We ran PET-OMAD-S (machine-learned potential) on rhombohedral Mg3PbS4 (R3m) (remark: without LO-TO splitting) and found that its maximum zone-center phonon frequency (no LO-TO splitting) is 367 1/cm.
When tetragonal Cd2Rh (P4/mmm) (+1.6% biaxial strain in the (001) plane, other dimensions held) is calculated with PBEsol (remark: without LO-TO splitting), the maximum zone-center phonon frequency (no LO-TO splitting) is 212 1/cm.
We ran SevenNet-l3i5 (machine-learned potential) on monoclinic Ga3In2As5 (C2) (remark: without LO-TO splitting) and found that its maximum zone-center phonon frequency (no LO-TO splitting) is 220 1/cm. Experimentally, In0.4Ga0.6As (alloy, F-43m) has a highest zone-centre phonon of 260 cm⁻¹ (far-infrared reflectivity).
We ran MACE-MPA-0 (machine-learned potential) on tetragonal LaRbGe2O6 (P4/mmm) (remark: without LO-TO splitting) and found that its maximum zone-center phonon frequency (no LO-TO splitting) is 626 1/cm.
When tetragonal SnSi3 (P-4m2) (-3% biaxial strain in the (001) plane) is calculated with LDA (remark: without LO-TO splitting), the maximum zone-center phonon frequency (no LO-TO splitting) is 476 1/cm.
We ran PBE+D3(BJ) on trigonal TeSe (P3_221) (-1.6% biaxial strain in the (0001) plane) (remark: without LO-TO splitting) and found that its maximum zone-center phonon frequency (no LO-TO splitting) is 178 1/cm.
We ran PBEsol on rhombohedral NbTaLi2O6 (R3) (remark: without LO-TO splitting) and found that its maximum zone-center phonon frequency (no LO-TO splitting) is 895 1/cm.
When cadmium gallate spinel (+1% biaxial strain in the (001) plane, other dimensions held) is calculated with PBEsol (remark: without LO-TO splitting), the maximum zone-center phonon frequency (no LO-TO splitting) is 677 1/cm.
We ran SevenNet-0 (machine-learned potential) on hexagonal LuCaKH6 (P-6m2) (remark: without LO-TO splitting) and found that its maximum zone-center phonon frequency (no LO-TO splitting) is 1608 1/cm.
When cubic gallium phosphide (F-43m) (on the lattice of InP) is calculated with PBE (remark: without LO-TO splitting), the maximum zone-center phonon frequency (no LO-TO splitting) is 250 1/cm. When unstrained GaP (zinc blende, F-43m) is measured, the highest zone-centre phonon is 367.3 cm⁻¹ (300 K, Raman scattering).
When tetragonal Al2NP (P-4m2) is calculated with r2SCAN (remark: without LO-TO splitting), the maximum zone-center phonon frequency (no LO-TO splitting) is 534 1/cm.
When ZrO2 (P42/nmc) is calculated with PET-OMat-S (machine-learned potential) (remark: without LO-TO splitting), the maximum zone-center phonon frequency (no LO-TO splitting) is 621 1/cm. In the lab, it shows a highest zone-centre phonon of 648 cm⁻¹ (tetragonal, powder, Raman spectroscopy).
When orthorhombic Ti2PbCaO6 (Imm2) is calculated with SevenNet-0 (machine-learned potential) (remark: without LO-TO splitting), the maximum zone-center phonon frequency (no LO-TO splitting) is 772 1/cm.
We ran PBEsol on rhombohedral ZnCdSe2 (R3m) (+3% biaxial strain in the (0001) plane) (remark: without LO-TO splitting) and found that its maximum zone-center phonon frequency (no LO-TO splitting) is 208 1/cm.
When InSc2AlSe6 (R3) is calculated with MACE-MPA-0 (machine-learned potential) (remark: without LO-TO splitting), the maximum zone-center phonon frequency (no LO-TO splitting) is 251 1/cm.
When rhombohedral AlIn2ScO6 (R3) is calculated with PBE (remark: without LO-TO splitting), the maximum zone-center phonon frequency (no LO-TO splitting) is 612 1/cm.
We ran SevenNet-0 (machine-learned potential) on CdHgZn2S4 (P3m1) (+2.4% biaxial strain in the (0001) plane, other dimensions held) (remark: without LO-TO splitting) and found that its maximum zone-center phonon frequency (no LO-TO splitting) is 284 1/cm.
We ran PET-OMat-S (machine-learned potential) on tetragonal Ga2InSb3 (I-4m2) (remark: without LO-TO splitting) and found that its maximum zone-center phonon frequency (no LO-TO splitting) is 200 1/cm.
When orthorhombic GeSnO4 (Cmmm) is calculated with PBEsol (remark: without LO-TO splitting), the maximum zone-center phonon frequency (no LO-TO splitting) is 773 1/cm.
We ran MACE-MPA-0 (machine-learned potential) on cubic Sr2NaO6Br (Fm-3m) (remark: without LO-TO splitting) and found that its maximum zone-center phonon frequency (no LO-TO splitting) is 680 1/cm.
When wurtzite SiGe (P63mc) (+0.8% biaxial strain in the (10-10) plane) is calculated with PBEsol (remark: without LO-TO splitting), the maximum zone-center phonon frequency (no LO-TO splitting) is 404 1/cm. In experiments on Si0.5Ge0.5 (diamond-type random alloy, Fd-3m), the highest zone-centre phonon is 490 cm⁻¹ (film, 300 K, Raman scattering).
When hexagonal gallium nitride (+3% shear strain between [1-100] and [0001]) is calculated with Stillinger-Weber (force field) (remark: without LO-TO splitting), the maximum zone-center phonon frequency (no LO-TO splitting) is 868 1/cm. In experiments on unstrained GaN (P63mc), the highest zone-centre phonon is 692 cm⁻¹ (300 K, inelastic x-ray scattering).
When hexagonal AlB2N2P (P-6m2) is calculated with PET-OMat-S+D3(BJ) (machine-learned potential) (remark: without LO-TO splitting), the maximum zone-center phonon frequency (no LO-TO splitting) is 1245 1/cm.
When hcp Pd (P63/mmc) is calculated with EAM (force field) (remark: without LO-TO splitting), the maximum zone-center phonon frequency (no LO-TO splitting) is 205 1/cm.